| Crystal | Space group | System | Functional | Remark | Result | measured |
|---|---|---|---|---|---|---|
| O8Ti3Zr | P2 | under 5 GPa | DFT-PBEsol | - | lattice constant a 4.647 Å; lattice constant b 5.462 Å; lattice constant c 4.919 Å; density 4.828 g/cm³; mean distance to the nearest neighbour 1.878 Å; shortest distance from Zr to its first shell of neighbours 2.000 Å | - |
| silver gallium oxide | I-42d | - | MACE-MPA-0 (machine-learned potential) | - | lowest optical phonon at the zone centre (negative if imaginary) 32.83 cm⁻¹ | - |
| WC-type niobium nitride | P-6m2 | - | AM05 | - | density of states within about 0.2 eV of the Fermi level 0.119 states/eV per atom; energy relative to the rocksalt structure -174.6 meV/atom | - |
| face-centered cubic copper | - | -3% equibiaxial strain in (110) | GFN1-xTB (tight binding) | - | volume 13.7 Å³ per atom | unstrained Cu (Fm-3m): volume 11.81 Å³/atom (diffraction) |
| Ag11NiSbSn3 | Pm | - | MACE-MPA-0 (machine-learned potential) | without LO-TO splitting | highest zone-center phonon frequency 140 cm⁻¹ | - |
| AuC2GaMn6 | P4/mmm | -0.5% equibiaxial strain in (100) | DFT-r2SCAN | doubtful: it includes the strain energy of another functional's geometry | energy relative to the unstrained cell 4.064 meV/atom | - |
| MgO2Zn | P3m1 | +1.5% equibiaxial strain in (11-20) | PET-MAD-S 1.6 (machine-learned potential) | - | energy relative to the unstrained cell 3.029 meV/atom; mean in-plane stress, positive in tension 2.797 GPa | - |
| CuIrPtRu | P4mm | - | RPBE | - | density of states within about 0.2 eV of the Fermi level 0.720 states/eV per atom; mean Fermi velocity 4.509 10⁵ m/s | - |